First-principles data

- trigonal Ir2InO6 in P-31m, neutral point defect V_O, 27-atom cell: HSEsol total magnetic moment per cell 3 Bohr magnetons, largest on-site spin moment 0.475 Bohr magnetons
- monoclinic NiCu in C2/m, (001) surface, 17.0 Å film: PET-OMat-S (machine-learned potential) surface energy per unit area 1.96 J/m2
- orthorhombic Sr2Zn4InAl3 in C222: r2SCAN electronic DOS in a window of about ±0.4 eV centered on the Fermi energy 0.355 states/eV per atom
- monoclinic K2HgCl4 in C2/m, (010) surface, 4.2 Å film: PBEsol electron affinity χ 3.51 eV
- trigonal TiPtTe4 in P-3m1, point defect Al_Pt, 1 in 4: r2SCAN electronic DOS in a window of about ±0.4 eV centered on the Fermi energy 0.426 states/eV per atom
- triclinic NbWS4 in P1, neutral point defect V_Nb, 36-atom cell: r2SCAN electronic DOS in a window of about ±0.4 eV centered on the Fermi energy 0.484 states/eV per atom
- Co2Pt in C2/m, (100) surface, 7.7 Å film: HSEsol work function 4.58 eV
- hexagonal Ba3FeN3 in P63/m, point defect S_N, 1 in 12: BLYP (remark: doubtful: it includes the strain energy of another functional's geometry) energy of substitution -0.65 eV
- monoclinic CoTeBr in C2/m, sheet, 5 layers: optPBE-vdW electron affinity χ 4.68 eV
- orthorhombic CsCaBr3 in Cmcm, (100) surface, 8.6 Å film: HSE06 calculated band gap Eg 4.55 eV
- scheelite-type LuVO4 in I41/a, (101) surface, 4.5 Å film: HSE06 calculated direct gap Eg,dir 5.336 eV [experiment: bulk LuVO4 (I41/amd): band gap 3.76 eV (optical absorption)]
- orthorhombic V3Ru5 in Pbam: HSE06 (remark: doubtful: it includes the strain energy of another functional's geometry) formation energy -0.40 eV atom⁻¹